Calculated properties

Q: What does r2SCAN meta-GGA give for rhombohedral Pt₆Al (space group R3̄)?
A: The volume per atom is 15.2 Å3/atom.

Task: estimate the DFT (PBEsol) result for orthorhombic Mg₄La₂PtCd (space group Amm2).
Answer: Debye temperature from elastic wave velocities 233.8 K

As measured, unstrained CdTe (F-43m) has a band gap of 1.4 eV (298 K, direct).
Q: What does r2SCAN meta-GGA give for rock-salt CdTe (space group Fm-3m) (-1.5% biaxial strain in the (110) plane)?
A: The theoretical bandgap energy is 0.00 eV.

Task: estimate the MS-B86bl result for MnAl (space group P4/mmm) (spins parallel).
Answer: volume per atom 13.3 Å3/atom

Task: estimate the HSE06 hybrid DFT result for trigonal Ba₂PbS₃ (space group P3̄m1).
Answer: theoretical direct band gap 2.826 eV

Q: What does WC give for tetragonal Cu₅Al₄ (space group I4/mmm)?
A: The N(E) within ~0.2 eV of EF is 0.332 states/eV per atom.

Task: estimate the vdW-DF2 result for Hf2SnGeO8 (space group I-4m2) (remark: doubtful).
Answer: orientationally averaged effective hole mass (harmonic average) 1.629 m_0

Q: What does CHGNet 0.3.0 (machine-learned potential) give for ludlamite H₈Fe₃P₂O₁₂?
A: The softest optical mode frequency at q = 0 (negative if unstable) is 57.46 cm^-1.

Q: What does HSE06+D3(BJ) give for orthorhombic Mo₂TiVSe₈ (space group Pmm2)?
A: The magnetization M is 0.07 μB/atom.

When TaSi2 (P6422) is measured, the band gap is 0 eV (a metal, no gap).
Task: estimate the rSCAN result for C40 TaSi₂ (space group P6₄22).
Answer: theoretical bandgap energy 0.00 eV

Q: What does HSE06 hybrid DFT give for hexagonal SrCaNI (space group P6₃mc)?
A: The heat of formation is -1.22 eV/atom.

Q: What does WC give for Mg3Cd2Zn3O8 (space group Cm) (at 6 GPa)?
A: The volume per atom is 12.5 Å3/atom.

In experiments on SnSe2 (phase not stated), the smallest direct gap is 1.97 eV (single crystal, 77 K, allowed direct transitions, n-type, optical absorption).
Task: estimate the r²SCAN0 result for monoclinic SnSe₂ (space group C2/c).
Answer: theoretical direct band gap 1.707 eV

Q: What does DFT-LDA give for cubic AuCu₂Al (space group F4̄3m) (remark: doubtful: it includes the strain energy of another functional's geometry)?
A: The structural energy difference relative to the P4/mmm form is 10.29 meV per atom.

Task: estimate the HSE06 hybrid DFT result for rhombohedral Mg₂Hg₃Zn₂Te₇ (space group R3m) (-2.25% (101̄0) biaxial strain).
Answer: theoretical direct band gap 0.909 eV

Q: What does r2SCAN meta-GGA give for rhombohedral PbHg₂MgTe₄ (space group R3m)?
A: The volume per atom is 37.9 Å3/atom.

Task: estimate the DFT (PBEsol) result for tetragonal Ag₅Sn₂ (space group P4/mmm).
Answer: softest optical mode frequency at q = 0 (negative if unstable) 67.24 cm^-1

Q: What does PET-OMat-S (machine-learned potential) give for monoclinic Ba₂Os₃O₈ (space group C2/m)?
A: The softest optical mode frequency at q = 0 (negative if unstable) is 88.59 cm^-1.

Q: What does MACE-MPA-0 (machine-learned potential) give for Lu3GaO (space group Pm-3m)?
A: The bulk modulus B0 is 89 GPa.

Q: What does r²SCAN+D3(BJ) give for monoclinic ZrSn₂PtSe₈ (space group P2/m) (P = 2 GPa)?
A: The volume per atom is 24.0 Å3/atom.

Task: estimate the PET-OMat-S+D3(BJ) (machine-learned potential) result for Li3SeH (space group Pm-3m).
Answer: volume per atom 11.2 Å3/atom

Q: What does DFT (PBEsol) give for orthorhombic SrMnNiGe₂ (space group F222) (F222 ordered phase) (remark: doubtful)?
A: The N(E) within ~0.4 eV of EF is 0.666 states/eV per atom, the spin polarization near EF is 1.51 %, the maximum local spin moment is 2.538 μ_B and the total-energy difference E − E(ordered I4̄m2) is 7.314 meV per atom.

Task: estimate the DFT (PBEsol) result for TaVSe5 (space group P-1).
Answer: mass per unit volume 7.039 g/cm^3, mean nearest-neighbour distance 2.436 angstrom, lattice parameter a 5.792 angstrom, b 7.156 angstrom, c-axis length 7.905 angstrom and Se-site bond distance averaged over the first neighbor shell 2.486 angstrom

Task: estimate the HSE06 hybrid DFT result for LiNaAl2Se4 (space group I-42m).
Answer: theoretical direct band gap 3.002 eV and orientationally averaged effective hole mass (harmonic average) 1.137 m_0